Simulation summary

compound  space group  functional  result  experiment
CoGa3  P42/mnm  OFR2  site-resolved spin magnetic moment of Co 0.00 Bohr magnetons  -
cubic perovskite KCoF3  -  r2SCAN+D4  site-resolved spin magnetic moment of Co 2.58 Bohr magnetons  ordered moment 3.3 μB (perovskite, for Co)
cattierite (CoS2)  -  PBE+D3  site-resolved spin magnetic moment of Co 0.85 Bohr magnetons  ordered moment 0.9 μB (pyrite type, for Co, neutron diffraction and NMR)
CoTiO3  R-3  r2SCAN+D3  site-resolved spin magnetic moment of Co 2.52 Bohr magnetons  ordered moment 3.08 μB (ilmenite, for Co, 1.5 K, neutron powder diffraction)
CdCl2-type CoCl2  R-3m  rVV10  site-resolved spin magnetic moment of Co 2.50 Bohr magnetons  ordered moment 3.1 μB (rhombohedral, for Co, neutron diffraction)
B20 CoSi  P213  GGA-PBE  site-resolved spin magnetic moment of Co 0.00 Bohr magnetons  -
Heusler Co2MnSi  Fm-3m  optB86b-vdW  site-resolved spin magnetic moment of Co 1.06 Bohr magnetons; site-resolved spin magnetic moment of Mn 2.89 Bohr magnetons  ordered moment 0.75 μB (Heusler, for Co), ordered moment 3.6 μB (L21, for Mn)
cubic Laves phase TaCo2  -  rev-vdW-DF2  site-resolved spin magnetic moment of Co 0.32 Bohr magnetons  -